Simulation summary

According to PBEsol, tetragonal Al5Co2Ni2Pt (#123) has an atomic volume of 12.1 A^3/atom.
According to r2SCAN, tetragonal AlBe2CuTe4 (#121) has a formation energy per atom of -0.43 eV/atom.
According to HSE12s, orthorhombic Ir2MgSn2 (#59) has an atomic volume of 18.5 A^3/atom.
According to PBEsol, Y2Ge2O7 (C2/c) has an atomic volume of 13.9 A^3/atom. Measurements on Y2Ge2O7 (P41212) find a volume of 13.02 Å³/atom (diffraction).